DFT results

formula & space group & case & theory & remark & result & experiment \\
\hline
gamma-selenious anhydride & - & - & PET-OMat-S+D3(BJ) (machine-learned potential) & - & volume per atom 14.6 Å³ per atom & SeO2 (P42/mbc): volume = 14.58 Å³/atom (139 K, diffraction) \\
ScMnH5 & C2/c & - & HSE06 & doubtful & formation energy 0.00 eV/atom & - \\
tetragonal Rb2TeO2F4 & I4/m & - & HSE06 & doubtful: two programs disagree under PBEsol & 193 nm extinction coefficient 0.092 & - \\
tetragonal UFe4Si4 & I4/m & ε_biax = +1.2% in the (001) plane & r²SCAN & not the ground state & calculated bandgap energy 0.00 eV & - \\
Mg3Rh4Ga & P4/mmm & - & rMS-RPBEl & - & volume per atom 14.6 Å³ per atom & - \\
Rh2O3(II)-type diiron trioxide & - & - & rigid-ion Morse (force field) & - & volume per atom 9.2 Å³ per atom & Fe2O3 (R-3c): volume = 10.04 Å³/atom (diffraction) \\
trigonal VSn4Se10 & P-3m1 & - & BEEF-vdW & - & D(E) averaged from about 0.4 eV below to about 0.4 eV above E_F 0.306 states/eV per atom; spin polarization around the Fermi energy 57.90 %; highest spin moment of any atom 1.655 μ_B & - \\
trigonal Ge3Cl2Br4 & P-3m1 & ε_biax = +3.6% in the (0001) plane & B3PW91 & - & calculated direct band gap 3.549 eV & - \\
monoclinic Sr4CrFeO6 & C2/m & uniaxial strain ε = +0.8% along [001] & GGA-PBEsol & doubtful & E_strain 0.302 meV per atom; stress along the uniaxial loading direction (positive for tension) 1.037 GPa & - \\
monoclinic Si3CO8 & C2 & - & vdW-DF2 & doubtful & hole eff. mass (directional harmonic avg.) 5.062 m_0 & - \\
rhombohedral Ca2BiI & R-3m & - & r²SCAN & - & hole eff. mass (directional harmonic avg.) 0.431 m_0; G_H 14.79 GPa; VRH Young's modulus 37.26 GPa; elastic stiffness coefficient c11 51.37 GPa; elastic stiffness coefficient c12 17.45 GPa & - \\
monoclinic SnGe5SeTe5 & Cm & uniaxial strain ε = +1.5% along [001] & r²SCAN & - & volume per atom 28.3 Å³ per atom & - \\
cubic VRu3 & Pm-3m & - & MACE-MPA-0 (machine-learned potential) & - & longitudinal sound velocity v_l (polycrystalline) 6.221 km/s; polycrystalline transverse sound velocity 3.250 km/s; θ_D from elastic constants 451.3 K & - \\
C12H4F4Cl2Se2 & P-1 & - & r2SCAN+D3(BJ)-ATM & doubtful & electron effective mass 4.98 m_0 & - \\
Sr4Ni3PdIn4 & Pm & -2% biaxial strain in the (010) plane & r²SCAN & - & D(E) averaged from about 0.4 eV below to about 0.4 eV above E_F 0.624 states/eV per atom; half-trace of the in-plane stress tensor (compression negative) -1.551 GPa & - \\
Cs5CoSeO2 & P4/mmm & - & PBEsol+SOC & - & net spin moment 0.22 μ_B/atom & - \\
Na2ZnSnSe4 & I-42m & I-42m order with 100% unlike pairs & SOGGA & - & volume per atom 22.9 Å³ per atom & - \\
cubic FeRhPdGa & F-43m & - & revTPSS & - & calculated bandgap energy 0.00 eV & - \\
murdochite-type Mg6MnO8 & - & - & HSE06 & - & calculated bandgap energy 4.17 eV & - \\
hexagonal TiZnGa & P63/mmc & - & r²SCAN & - & elastic stiffness coefficient c33 202.7 GPa; elastic stiffness coefficient c44 95.47 GPa; Poisson's ratio (Voigt–Reuss–Hill average) 0.213; longitudinal sound velocity v_l (polycrystalline) 5.976 km/s; polycrystalline transverse sound velocity 3.607 km/s; θ_D from elastic constants 480.8 K & - \\
tetragonal Cs2TlScCl6 & P4/mmm & - & r²SCAN & - & volume per atom 33.6 Å³ per atom & - \\
hexagonal La2Cu2PbSn & P-6m2 & - & r²SCAN & - & unit-cell edge length a 4.603 Å; length of lattice vector c 8.341 Å; density 7.929 g cm⁻³; average nearest-neighbour interatomic distance 2.895 Å; shortest Pb nearest-neighbour distance 2.658 Å; distance from Pb to its farthest first-shell neighbor 2.658 Å & - \\
triclinic PdPtNi2Si4 & P1 & ordered, space group P1, 33% unlike pairs & HSE06 & - & calculated bandgap energy 0.00 eV & - \\
hexagonal VSe2 (vanadium(IV) selenide) & P63mc & - & rev-vdW-DF2+SOC & - & net spin moment 0.28 μ_B/atom & - \\
monoclinic Zn5SeTe4 & Cm & uniaxial strain ε = +3% along [001] & evGW0@r2SCAN & - & calculated bandgap energy 2.26 eV & - \\
Al8As3Sb5 & R3m & at 2 GPa & r²SCAN & - & volume per atom 26.2 Å³ per atom & - \\
monoclinic BaSbO3 & C2/m & uniaxial strain ε = +0.75% along [001] & HSE06 & - & unit-cell edge length a 10.37 Å; b lattice parameter 5.963 Å; length of lattice vector c 6.046 Å; density 6.708 g cm⁻³; average nearest-neighbour interatomic distance 2.187 Å; shortest Sb nearest-neighbour distance 2.005 Å & - \\
V2Cu5Ni & P-4m2 & - & r²SCAN & - & volume per atom 11.8 Å³ per atom & - \\
tetragonal VAu6Li & P4/mmm & with the lattice vectors of VAu6Cu & GGA-PBEsol & - & net spin moment 0.00 μ_B/atom & - \\
α-copper(I) gallium oxide & - & +2.25% shear deformation between [1-100] and [0001] & GGA-PBEsol & - & electron effective mass 0.47 m_0 & - \\
tetragonal Y2Al3GaN6 & P4mm & at 5 GPa & r²SCAN & - & unit-cell edge length a 3.092 Å; length of lattice vector c 13.65 Å; density 5.249 g cm⁻³; average nearest-neighbour interatomic distance 1.986 Å; ⟨d_NN⟩ (Al site, 6-fold coordination) 2.168 Å & - \\
tetragonal V4Co5Sb5 & I-4 & - & r²SCAN & - & calculated bandgap energy 0.87 eV & - \\